Calculated properties

Within hybrid DFT (HSE06), Cr₃N₄Ta₄W (space group I4mm) is found to have a V/N of 11.3 Å³/atom.
HfS2Br2 (space group C2/m) was studied in HSE06+D3, where its V/N equals 26.7 Å³/atom.
Within hybrid DFT (HSE06), Cl₂Cs₂I₂Sn (space group I4/mmm) is found to have a V/N of 43.9 Å³/atom.
Cd₂MgS₂Se (space group Cm) was studied in hybrid DFT (HSE06), where its V/N equals 25.7 Å³/atom.
AlGa₃N₃P (space group Pm) was studied in DFT (PBEsol), where its V/N equals 13.2 Å³/atom.
In₆Mg₅Sr (space group Cmmm) was studied in DFT (r2SCAN), where its V/N equals 24.4 Å³/atom.
MoS₃SeTa (space group Pmc2₁) was studied in r2SCAN+D3(BJ), where its V/N equals 19.4 Å³/atom.
When HgTe (F-43m) is measured, the volume is 33.70 Å³/atom (diffraction). HgTe (space group Cm) was studied in PET-OMat-S+D3(BJ) (machine-learned potential), where its V/N equals 35.2 Å³/atom.